DFT (r2SCAN) predicts that KH2PO3Te (space group Cm, #8) has a volume per atom of 16 Å³/atom.
PET-MAD-S 1.6 (machine-learned potential) gives CsCuO2 (space group Cmcm, #63) ((001) in-plane biaxial strain of +0.75%) a volume per atom of 22 Å³/atom. Experimentally, unstrained CsCuO2 (Cmcm) has a volume of 21.59 Å³/atom (diffraction).
DFT (PBE) predicts that orthorhombic SrH2 has a volume per atom of 15 Å³/atom. As measured, it has a volume of 14.93 Å³/atom (293 K, diffraction).
DFT (PBE) gives CuAu-ordered InGaP2 (space group P-4m2) (-1.5% biaxial strain in the (001) plane) a volume per atom of 23 Å³/atom.